Simulation summary

With DFT-LDA, we obtain for cubic cobalt (Co) (space group Fm-3m) a net magnetic moment μ of 1.57 Bohr magnetons per atom. As measured, it has a saturation moment per atom of 1.7 μB (fcc, bulk phase value).
Calculations on ZrCu2Ag (space group Fm-3m) with SCAN yield a V/N of 15.3 Å³/atom.
With DFT (PBEsol), we obtain for trigonal CdSn2SeTe2 (space group P3m1) (on the lattice of Sn2GeSeTe2) an elastic constant C44 of 25.53 GPa, a Poisson's ratio (Voigt–Reuss–Hill average) of 0.328, an isotropic aggregate V_P of 3.482 km s⁻¹, a speed of sound (shear waves, polycrystal) of 1.760 km s⁻¹ and a Debye temperature from elastic wave velocities of 193.7 K.
With r2SCAN meta-GGA, we obtain for RuNbO4 (space group Cmmm) a net magnetic moment μ of 0.21 Bohr magnetons per atom.
Calculations on orthorhombic MoHf3N2 (space group Amm2) with DFT (PBE) yield a d_max from Hf to its first coordination shell of 2.252 Å.
Calculations on monoclinic ordered GeS0.25Se0.75 (space group Pm) (at 8 GPa) with rev-vdW-DF2 yield a cell length a of 4.012 Å, a cell length b of 3.761 Å, a cell length c of 10.32 Å, a crystal density of 5.964 g/cm3, an average nearest-neighbor distance of 2.505 Å and a shortest bond length from Ge to its first coordination sphere of 2.399 Å.
With DFT (PBEsol), we obtain for Li2TaSbO6 (space group R3) (-1.2% biaxial strain in the (11-20) plane) a cell length a of 5.104 Å, a cell length c of 13.52 Å, a crystal density of 6.676 g/cm3, an average nearest-neighbor distance of 1.956 Å, a shortest bond length from O to its first coordination sphere of 1.946 Å and a d_max from O to its first coordination shell of 2.015 Å.
With DFT (PBEsol), we obtain for monoclinic TiHfSiGe (space group Pm) (-1% biaxial strain in the (001) plane) a cell length a of 5.118 Å, a cell length b of 3.641 Å, a cell length c of 7.324 Å, a crystal density of 8.478 g/cm3, an average nearest-neighbor distance of 2.529 Å and a shortest bond length from Hf to its first coordination sphere of 2.598 Å.
Calculations on trigonal ordered In0.5Ga0.5Sb (space group P3m1) (-2% uniaxial strain along [11-20]) with DFT (PBEsol) (remark: without LO-TO splitting) yield a highest phonon wavenumber at q = 0 (without LO–TO splitting) of 208 cm⁻¹.
Calculations on tetragonal SnZrHf2Se8 (space group I-42m) with MACE-MPA-0+D3(BJ) (machine-learned potential) yield a V/N of 23.5 Å³/atom.
Calculations on tetragonal BiMnNa (space group P4/nmm) (-0.75% biaxial strain in the (110) plane) with vdW-DF-cx yield a maximum local spin moment of 4.150 μB. Experimentally, unstrained BiMnNa (PbFCl type, P4/nmm) has an ordered moment of 4.58 μB (for Mn, extrapolated to 0 K).
With DFT (PBEsol), we obtain for double perovskite Pb2MgTeO6 (space group Fm-3m) (+1.5% biaxial strain in the (001) plane) (remark: without LO-TO splitting) a highest phonon wavenumber at q = 0 (without LO–TO splitting) of 743 cm⁻¹. In experiments on unstrained Pb2MgTeO6 (Fm-3m), the highest zone-centre phonon is 761 cm⁻¹ (powder, Raman).
Calculations on hexagonal Zr3P2S3 (space group P-62m) (-1% uniaxial strain along [0001]) with DFT (PBEsol) yield a V/N of 19.0 Å³/atom.
With DFT (PBE), we obtain for LuBa2Cu3O6 (space group P4/mmm) (+1.6% uniaxial strain along [001]) an elastic strain energy of 0.928 meV atom⁻¹ and a uniaxial stress σ (positive in tension) of 1.455 GPa.
With DFT (PBEsol), we obtain for YScTa2O8 (space group P2) (+1.6% uniaxial strain along [010]) (remark: doubtful) a CBM effective mass of 1.68 m_e.
With HSE06@PBE, we obtain for beta-Mg3As2 (space group P-3m1) (+2% biaxial strain in the (10-10) plane) (remark: doubtful: the step to a band edge, which was taken from another method's bands, may not hold here) a calculated electronic band gap of 1.43 eV. In the lab, unstrained Mg3As2 (cubic, Ia-3) shows a band gap of 2.6 eV.